DFT results

Calculations on tetragonal MnZrV2O8 (I-4m2, #119) with r2SCAN+U yield a computed band gap of 1.9 eV. Calculations on KTcF4 (P21/c) with r2SCAN+rVV10 yield a computed band gap of 2.7 eV. With r2SCAN, we obtain for orthorhombic CaO6 (Fddd, #70) a computed band gap of 1.7 eV. Calculations on tetragonal YPaBr8 (I-4, #82) with HSE06 yield a computed band gap of 2.2 eV. When NbS2 (P63/mmc) is measured, the band gap is 0 eV (a metal, no gap). With r2SCAN+D4, we obtain for 2H-NbS2 (P63/mmc, #194) a computed band gap of 0.0 eV. With r2SCAN, we obtain for rhombohedral Li8GaGe (R-3m, #166) a computed band gap of 0.0 eV. With r2SCAN, we obtain for orthorhombic VPdBe (Pnma, #62) a computed band gap of 0.0 eV. With r2SCAN+U, we obtain for layered perovskite K2NiF4 a computed band gap of 5.2 eV. With HSEsol, we obtain for tetragonal KNaAl2S4 (I422, #97) a computed band gap of 4.4 eV. Calculations on Zr2AlN (P63/mmc) with r2SCAN yield a computed band gap of 0.0 eV. With r2SCAN, we obtain for orthorhombic VMn2Co3As3 (Imm2, #44) a computed band gap of 0.0 eV. Calculations on LiCo2O4 spinel with r2SCAN+rVV10 yield a computed band gap of 0.0 eV. Calculations on tetragonal V2OsSi (P42/mmc, #131) with r2SCAN yield a computed band gap of 0.0 eV. Calculations on tetragonal BaMn2P2 (I4/mmm, #139) with HSE06 yield a computed band gap of 1.0 eV. With HSE06, we obtain for α-RbN3 (I4/mcm, #140) a computed band gap of 5.6 eV. Calculations on Cu2CdO4 (P2/c) with r2SCAN+rVV10 yield a computed band gap of 0.3 eV. With HSE06, we obtain for tetragonal LiMn2FeO4 (I-4, #82) a computed band gap of 2.4 eV. With r2SCAN, we obtain for trigonal K2Ac3Te4 (P-3m1, #164) a computed band gap of 0.0 eV. Calculations on orthorhombic Ca2SiSe4 (Fddd, #70) with HSEsol yield a computed band gap of 2.9 eV. As measured, Cu3AsS4 (Pmn21) has a band gap of 1.24 eV. Calculations on orthorhombic Cu3AsS4 (Pmn21, #31) with HSEsol yield a computed band gap of 1.2 eV. Calculations on cubic Mn5Pt3Sb4 (P-43m, #215) with PBE yield a computed band gap of 0.0 eV. With HSE06, we obtain for rhombohedral KLi6AsSe2 (R-3m, #166) a computed band gap of 2.5 eV. With HSE06, we obtain for Cs3AuSe (R3c) a computed band gap of 2.3 eV. Calculations on monoclinic CdSO3 (P21/c, #14) with HSE06 yield a computed band gap of 4.9 eV.